Calculated properties

According to vdW-DF2, Cs2TiCl4Br2 in C2/m (remark: doubtful) has a CBM effective mass of 3.35 m0.
According to PET-OMat-S (machine-learned potential), Nb2IrCo3 in R-3m (constrained to the Zr2IrCo3 lattice) (remark: without LO-TO splitting) has a maximum zone-center phonon frequency (no LO-TO splitting) of 286 cm-1.
At the PBEsol+DMFT level, Mn5Ge in P-3m1 shows a largest screened d-shell local moment in the paramagnetic phase of 3.557 μB and a max. instantaneous d moment of 3.714 μB.
At the HSE06+BSE level, KInS2 in R3m shows a lowest direct exciton binding energy of 0.343 eV and a refractive index at 589 nm including excitonic effects of 2.582.
At the DFT-r2SCAN level, chalcopyrite ZnSnAs2 (ε = -2.4% along [001], all other strain components zero) (remark: without LO-TO splitting) shows a maximum zone-center phonon frequency (no LO-TO splitting) of 245 cm-1.
At the AM05+SOC level, MgTi2C in P63/mmc (remark: doubtful: it includes the strain energy of another functional's geometry) shows a ΔE_f of -0.5 eV atom⁻¹.
At the DFT-HSE06 level, Ga4AlAs5 in I-4 shows a lowest zone-center optical phonon frequency (negative if imaginary) of 94.89 cm-1.
According to PET-MAD-S 1.6 (machine-learned potential), TaNbSi4 in Cm (remark: without LO-TO splitting) has a maximum zone-center phonon frequency (no LO-TO splitting) of 405 cm-1.
At the DFT-PBEsol level, BaLu2As2 in I4/mmm shows a ΔE_f of -1.0 eV atom⁻¹.
At the PBEsol+DMFT level, Fe2CoPd in C2/m shows a largest screened d-shell local moment in the paramagnetic phase of 2.317 μB and a max. instantaneous d moment of 2.643 μB.
When AlP (F-43m) is measured, the smallest direct gap is 3.62 eV (zincblende, 298 K). At the BLYP level, zinc-blende AlP in F-43m shows a theoretical lowest direct band-gap energy E_dir of 2.958 eV.
At the evGW0@r²SCAN level, GaAl3P3As in Pm shows a theoretical lowest direct band-gap energy E_dir of 2.568 eV.
At the DFT-r2SCAN level, Rb4Au4Se2TeS in Imm2 (external pressure of 6 GPa) (remark: without LO-TO splitting) shows a maximum zone-center phonon frequency (no LO-TO splitting) of 354 cm-1.
According to DFT-PBEsol, CsFeF6 in R-3m has a Hill shear modulus of 5.24 GPa, a VRH Young's modulus of 13.88 GPa, a C11 of 22.85 GPa, a C12 of 9.63 GPa, a C13 of 5.87 GPa and a C33 of 30.35 GPa.
According to DFT-r2SCAN, MgHgC4N4S4 in I-4 has a lowest zone-center optical phonon frequency (negative if imaginary) of 34.36 cm-1.
When unstrained GaN (P63mc) is measured, the highest zone-centre phonon is 692 cm⁻¹ (300 K, inelastic x-ray scattering). At the DFT (LDA) level, wurtzite GaN in P63mc (applied [1-100]–[11-20] shear of +4.5%) (remark: without LO-TO splitting) shows a maximum zone-center phonon frequency (no LO-TO splitting) of 697 cm-1.
Measurements on CdIn2O4 (Fd-3m) find a = 9.166 Å (spinel, powder) and a density of 6.92 g/cm³ (spinel, powder). According to DFT-HSE06, cubic spinel CdIn2O4 has a lattice constant a of 9.190 Å, a theoretical density of 6.950 g/cm^3, a mean NN distance of 2.185 Å, a minimum distance from Cd to its nearest neighbors of 2.201 Å and a distance from cadmium to the furthest atom in its first coordination sphere of 2.201 Å.
According to DFT-r2SCAN, PtNi3 in R-3m has a lattice constant a of 5.122 Å, a c-axis length of 6.283 Å, a theoretical density of 12.95 g/cm^3, a mean NN distance of 2.561 Å and an average distance d_avg from Pt to the 12 nearest atoms of 2.562 Å.
According to HSE12s, Pd3Nb2O8 in P-1 (constrained to the Cu3Nb2O8 lattice) (remark: doubtful) has a theoretical lowest direct band-gap energy E_dir of 1.981 eV.
At the DFT-r2SCAN level, cubic InN (-3% (110) biaxial strain) shows a lowest zone-center optical phonon frequency (negative if imaginary) of 474.4 cm-1.
At the SevenNet-l3i5 (machine-learned potential) level, Zr4Fe4AlGa in C2/m shows an atomic volume of 16 A^3/atom.
Measurements on unstrained ZrO2 (P42/nmc) find a volume of 11.13 Å³/atom (diffraction). At the rigid-ion Morse (force field) level, ZrO2 in P42/nmc (+2% uniaxial strain along [100]) shows an atomic volume of 11 A^3/atom.
At the AM05 level, NaHCl2 in Pnnm shows a theoretical band-gap energy of 5.6 eV.
At the DFT-PBEsol level, Pt2Au in Fd-3m (remark: doubtful) shows a mean density of states in a window of roughly ±0.2 eV centred on E_F of 0.472 states/eV per atom.
At the DFT (LDA) level, SiGe in Cm (at 3 GPa) shows an atomic volume of 20 A^3/atom.
According to DFT-r2SCAN, TiNb5 in Cmmm (external pressure of 7.5 GPa) has a lowest zone-center optical phonon frequency (negative if imaginary) of 100.0 cm-1.
According to DFT-PBEsol, Cd3Zn2Se2Te3 in R3m (+1.5% (0001) biaxial strain) has an atomic volume of 30 A^3/atom.
According to DFT-r2SCAN, SnGeSi2O8 in C2/m has a m_h* (harmonic average over directions) of 1.334 m0.
According to DFT-PBEsol, NaLa2TaS4O2 in P1 has a theoretical band-gap energy of 1.5 eV.
At the PET-OMat-S+D3(BJ) (machine-learned potential) level, Sn3GeO8 in P-4m2 (-2% (110) biaxial strain) shows a strain energy per atom of 6.076 meV/atom and a mean in-plane stress (negative in compression) of -3.751 GPa.
In experiments on CO2 (Pa-3) at ambient pressure, the volume is 14.82 Å³/atom (150 K, diffraction). At the r²SCAN+D3(BJ) level, CO2 in Pa-3 (external pressure of 2 GPa) shows an atomic volume of 12 A^3/atom.
At the DFT-HSE06 level, HfTi3CN3 in Pm-3m (on the lattice of HfZr3CN3) shows a theoretical band-gap energy of 0.0 eV.